Computed values

[HSE06 hybrid DFT] Rb2TeCl6 (I4/m), Sb substituting for Te, 1 in 4: calculated maximum gap around the Fermi energy = 1.582 eV, calculated occupied-unoccupied gap = 0.944 eV, total spin magnetic moment of the cell = 1 Bohr magnetons, maximum atom-resolved spin moment = 0.261 Bohr magnetons [expt.: undoped Rb2TeCl6 (Fm-3m): optical gap 2.38 eV (300 K, diffuse reflectance)]
[rMS-RPBEl] TaRhCu4 (F-43m): DOS within ~0.4 eV of EF = 0.408 states/eV per atom
[r2SCANh] Ba3NiSb2O9 (P-3m1), neutral Cu at an interstitial site, periodic cell with 30 atoms (remark: doubtful: the moment doesn't fit the electron count, so bands are partly filled on this k-mesh): calculated maximum gap around the Fermi energy = 0.439 eV, calculated occupied-unoccupied gap = 0.000 eV, total spin magnetic moment of the cell = 3.221 Bohr magnetons, maximum atom-resolved spin moment = 1.742 Bohr magnetons
[r2SCAN meta-GGA] Ir3Ga2Al (P4/mmm), (101) slab, 8.6 Å thick: work function = 4.23 eV
[r2SCAN meta-GGA] InGa4NAs4 (R3m), Cd atom occupying a Ga lattice site (site 1 of 4), sublattice concentration 1/16 (remark: doubtful): total spin magnetic moment of the cell = 0.419 Bohr magnetons, maximum atom-resolved spin moment = 0.043 Bohr magnetons
[MACE-MPA-0 (machine-learned potential)] Y5Ga3Ge (Cm): Hill shear modulus = 38.73 GPa, modulus of elasticity (Hill average) = 95.81 GPa, highest zone-center phonon frequency of the computed cell = 178.6 cm-1, alloy formation enthalpy from the C2/m parent compounds Y5Ga4 and Y5Ge4 = -12.17 meV/atom, Poisson's ratio (Hill) = 0.237, isotropic aggregate VP = 4.547 km/s
[r2SCAN+D3(BJ)] InSbSe (Cm): direction-averaged hole mass mh (harmonic mean) = 0.593 m₀
[HSE06 hybrid DFT] HfAsP (P4/nmm), vanadium atom occupying a Hf lattice site, sublattice concentration 1/8: DOS within ~0.4 eV of EF = 0.254 states/eV per atom
[r2SCAN meta-GGA] VSnSe4, S atom occupying a Se lattice site (next to 2 Sn and 1 V) in a sheet, 4.17% S-doped: total spin magnetic moment of the cell = 6.458 Bohr magnetons
[r2SCAN meta-GGA] Ta7Mo (I4/mmm), (100) slab, 11.5 Å thick: DOS within ~0.2 eV of EF = 1.180 states/eV per atom
[r2SCAN meta-GGA] YBiO4 (P2/c), (001) slab, 10.9 Å thick: nearest-neighbor distance averaged over all atoms = 2.070 Å, z_max − z_min of the slab's atomic positions = 10.30 Å, shortest interatomic distance = 2.001 Å
[r2SCAN meta-GGA] NaLaNiWO6 (P21/m), neutral O vacancy (site 4 of 4), 40-atom cell: calculated maximum gap around the Fermi energy = 0.759 eV, calculated occupied-unoccupied gap = 0.037 eV
[DFT (PBEsol)] Mg2AgGaS4 (I-42m), (100) slab, 5.7 Å thick: ionization potential (IP) = 6.12 eV
[AM05] In2Ga2As3Sb (Pmm2), neutral Sb-on-Ga antisite (next to 2 As and 2 Sb), periodic cell with 32 atoms: total spin magnetic moment of the cell = 0.000 Bohr magnetons, maximum atom-resolved spin moment = 0.000 Bohr magnetons
[PET-OMAD-S (machine-learned potential)] Ir2PbGe (Pmc2_1): K0 = 146 GPa
[HSE06 hybrid DFT] Ag2ZnSiO4 (Pc), Ru atom occupying an Ag lattice site (site 2 of 2), 25% Ru-doped: calculated maximum gap around the Fermi energy = 1.715 eV, calculated occupied-unoccupied gap = 1.715 eV, total spin magnetic moment of the cell = 3 Bohr magnetons, maximum atom-resolved spin moment = 2.068 Bohr magnetons
[BEEF-vdW] La3Pt4Ge2 (C2/m), (110) slab, 8.0 Å thick (remark: doubtful: it includes the strain energy of another functional's geometry): E_surf = 1.14 J/m^2
[r2SCAN meta-GGA] NbMo3Co4Si4 (Pm): density ρ = 8.027 g/cm³, nearest-neighbor distance averaged over all atoms = 2.347 Å, length of lattice vector a = 6.081 Å, b = 3.583 Å, cell parameter along the c axis = 6.920 Å, interaxial angle β in the conventional cell = 90.37 deg
[r2SCAN meta-GGA] RaPtBr5Cl (Cm): cell volume per atom = 31.5 Å³/atom
[r2SCAN meta-GGA] wadsleyite (Mg2SiO4) (Imma), C substituting for Si, 1 in 8 (remark: doubtful: the cell isn't fully relaxed): substitution energy = 6.49 eV
[HSEsol+SOC] HfZrMoZn (F-43m), (110) slab, 4.7 Å thick (remark: doubtful: it includes the strain energy of another functional's geometry): E_surf = 2.09 J/m^2
[r2SCAN+SOC] Ge5Si (P2_1), N atom occupying a Ge lattice site (site 2 of 5), sublattice concentration 1/20 (remark: doubtful: it includes the strain energy of another functional's geometry): substitution energy = 1.50 eV
[DFT (PBEsol)] MgZrF6 (Fm-3m), vanadium atom occupying a Zr lattice site, sublattice concentration 1/4: substitution energy = 4.95 eV
[M11] MgHfO3 (R-3), neutral Hf-on-Mg antisite, 40-atom cell: calculated maximum gap around the Fermi energy = 6.728 eV, calculated occupied-unoccupied gap = 5.362 eV